Formula, Space group, Case, Theory, Remark, Result, experiment
NaMnCl3, R-3, "(10-11) surface, 10.8 Å film", r2SCAN+rVV10, doubtful: the result may have an error that comes from the set-up or the analysis, largest atomic spin magnetic moment 4.564 μ_B, -
VTaNa2Se4, P-6m2, "(11-20) facet, d_slab = 8.6 Å", r2SCAN, -, largest atomic spin magnetic moment 2.134 μ_B, -
quadruple perovskite Cu3Mn4CeO12, -, -, HSE06, doubtful, largest atomic spin magnetic moment 3.414 μ_B, -
AlGd3MgS7, P63, -, PBEsol+SOC, doubtful, largest atomic spin magnetic moment 6.733 μ_B; max. abs. orbital moment on a single atom 0.034 μ_B, -
delafossite LaCuO2, R-3m, "As substituting for Cu, 1 in 8", v2-sregTM, "doubtful: differences from other cells or methods may come from unequal k-meshes, smearings or other settings", largest atomic spin magnetic moment 0.604 μ_B, -
AgNi2GaF8, Cmmm, "(010) surface, 10.1 Å film", r2SCAN, -, largest atomic spin magnetic moment 1.759 μ_B, -
MnFeAl2, Fm-3m, -, PBEsol, -, largest atomic spin magnetic moment 2.135 μ_B; arithmetic mean of the Voigt and Reuss shear moduli 36.58 GPa; Young's modulus E in the Hill approximation 102.4 GPa; ν_VRH 0.399, -
VMgO2, C2/m, -, PBEsol, -, largest atomic spin magnetic moment 1.947 μ_B, -
cubic indium germanate, -, "Ca dopant on an In site (CaIn), 1 of 8 replaced", DD-r2SCANH, "doubtful: the run may have ended in a false, metastable or unconverged electronic or spin state", largest atomic spin magnetic moment 0.135 μ_B, -
Sr2AlNbO6, Fm-3m, "Sn substituting for Nb, 1 in 4", HSE06, doubtful, largest atomic spin magnetic moment 0.070 μ_B, -
VCuK2Se4, Fddd, "(100) facet, d_slab = 5.5 Å", r2SCAN, -, largest atomic spin magnetic moment 1.958 μ_B, -
Al8Mn5, R3m, -, LDA, doubtful: the smearing may have much effect on the result, largest atomic spin magnetic moment 0.007 μ_B, -
Ir2MnHf3, P4/mmm, "(110) facet, d_slab = 4.6 Å", HSE06, -, largest atomic spin magnetic moment 3.974 μ_B, -
FeNaFr2Cl6, Fm-3m, "(110) facet, d_slab = 11.0 Å", PBEsol, -, largest atomic spin magnetic moment 3.892 μ_B, -
double perovskite CrCa2SbO6, -, "(010) facet, d_slab = 11.0 Å", WC, -, largest atomic spin magnetic moment 2.568 μ_B, -
CuAgAsO4, I-4, "neutral Ag antisite on the Cu site (AgCu), 28-atom supercell", r2SCAN, -, largest atomic spin magnetic moment 0.649 μ_B, -
MnTlCs2Cl6, -, "slab model of the (110) surface, ~8 Å thick, indexed on the ordered crystal's axes, outermost Cl replaced by F", PBEsol, doubtful, largest atomic spin magnetic moment 3.201 μ_B, -
NpSeO5, P21/m, "2D sheet, 2 layers thick", rVV10+U, -, largest atomic spin magnetic moment 0.792 μ_B, -
beta-manganese dioxide, P42/mnm, -, HSE06, -, largest atomic spin magnetic moment 2.540 μ_B, ordered moment 2.34 μB (for Mn)
MoVF6, P4/mmm, -, PBEsol, -, largest atomic spin magnetic moment 2.230 μ_B, -
NpCs2Br6, Fm-3m, "(111) facet, d_slab = 12.7 Å", PBEsol, -, largest atomic spin magnetic moment 3.002 μ_B, -
Zn8K4SrRb11Ge8, Cm, -, rev-vdW-DF2, doubtful, largest atomic spin magnetic moment 0.011 μ_B, -
CoSc2Mg, P4/mmm, -, HSE06, -, largest atomic spin magnetic moment 1.691 μ_B, -
CrCa3N3, Cmcm, "neutral N monovacancy (VN) (site 2 of 2), 28-atom supercell", r2SCAN, "doubtful: differences from other cells or methods may come from unequal k-meshes, smearings or other settings", largest atomic spin magnetic moment 1.889 μ_B, -